DFT results

compound	space group	case	theory	remark	result	experimental value
lanthanum palladium germanide (La₂Pd₂Ge)	P4/mbm	(100) face, 11.3 Å film	r2SCAN+D3(BJ)-ATM	-	surface energy γ 1.20 J/m2	-
scandium rhodium aluminum boride (Sc₂Rh₅AlB₂)	P4/mbm	neutral Rh vacancy (4-fold site), 40-atom cell, from the pure elements	LAK	doubtful: it includes the strain energy of another functional's geometry	formation enthalpy 2.53 eV	-
Cd4Hf3SnO12	P-1	-	SevenNet-0 (machine-learned potential)	-	transverse elastic wave velocity in the polycrystal 2.904 km s⁻¹; Debye temperature from elastic constants 414.4 K	-
CuScOS	R3̄m	Cl at the O position, 1 in 8	r2SCAN+D3(BJ)-ATM	-	substitution energy E_sub 4.54 eV	-
Fe₃Ir intermetallic	R3̄m	(0001) face, 4.3 Å film	DFT (LDA)	-	net spin moment 2.17 μB/atom	-
Sc3Sb2S	P-3m1	neutral S vacancy, 24-atom cell, from the pure elements	DFT-HSE06	doubtful: it includes the strain energy of another functional's geometry	formation enthalpy 4.62 eV	-
strontium tin oxide (Sr₂SnO₄)	Cmce	Rh at the Sn position, 1 in 4	DD-RSH-CAM	-	calculated largest eigenvalue gap in the neighborhood of the Fermi level 4.041 eV; calculated E_LUMO − E_HOMO 4.041 eV; total magnetization of the cell 1 μ_B; maximum spin magnetic moment on a single atom 0.808 μ_B	undoped Sr2SnO4 (Cmce): optical gap = 4.6 eV (roughly, at an unstated temperature, by optical absorption)
Cu₃AsS₄	I4̄2m	Au at the Cu position (site 1 of 2), 1 in 12	DFT-r2SCAN	-	substitution energy E_sub 1.10 eV	-
B₂NP	R3m	-	DFT-r2SCAN	-	ΔHf -0.37 eV/atom	-
magnesium zinc oxide (MgZn₂O₃)	C222₁	Cu at the Mg position, 1 in 8	TPSSh	-	calculated largest eigenvalue gap in the neighborhood of the Fermi level 1.658 eV; calculated E_LUMO − E_HOMO 1.658 eV; total magnetization of the cell 1 μ_B; maximum spin magnetic moment on a single atom 0.687 μ_B	MgZn2O3 (alloy, P63mc): band gap = 3.99 eV (film, optical transmission)
NbSi₂C₃	Imm2	-	DFT-PBEsol	-	atomic volume 11.5 Å³ per atom	-
indium gallium aluminum phosphide (InGa₃Al₂P₆)	C2	(100) face, 5.9 Å film	DFT-HSE06	-	electron affinity (EA) 4.83 eV	-
In₄AsSb₃	P3m1	neutral In on the Sb site (site 1 of 3), 32-atom cell	DFT-r2SCAN	-	mean outward relaxation of the nearest neighbours around the defect 0.006 angstrom; maximum host-atom displacement 0.073 angstrom	-
zirconium zinc nitride (Zr₂ZnN)	R3̄m	-	AM05	-	density of states within about 0.4 eV of the Fermi energy 0.504 states/eV per atom	-
NbPt8	I4/mmm	(001) surface, 3.9 Å film	DFT-PBEsol	-	surface energy γ 2.43 J/m2	-
IrCo5	P-62m	(10-10) surface, 7.5 Å film	PBEsol+DMFT	-	maximum long-time d-shell magnetic moment in the paramagnetic phase 1.413 μ_B; maximum instantaneous local moment of a d shell 1.830 μ_B; quasiparticle mass renormalisation 2.912	-